formula, space group, expt., method, remark, formation energy per atom [eV per atom]
Cd₂Hg₅S₇, R3m, -, HSE06, doubtful: it includes the strain energy of another functional's geometry, -0.4
HgAsP, R3m, -, PBEsol, -, 0.1
PdTi₇Ge₄, P3̄m1, -, optPBE-vdW, doubtful: it includes the strain energy of another functional's geometry, -0.5
CsCdN₃O₆, R3, -, PBEsol, -, -0.8
Ga₅Sb₂AsS₃, Pmm2, -, PET-OMAD-S (machine-learned potential), -, -0.4
Ti₃MoCo₃Al, P6̄m2, -, HSE06, doubtful: it includes the strain energy of another functional's geometry, 0.2
CaLa2TiO6, R-3, -, HSE06, -, -3.4
Hf₂Zn₃Al₃, Pmmm, "Hf2Zn3Al3 (alloy, Pm-3m): formation enthalpy = -360.8 kJ/mol (300 K, direct drop calorimetry)", SCAN, doubtful: it includes the strain energy of another functional's geometry, -0.4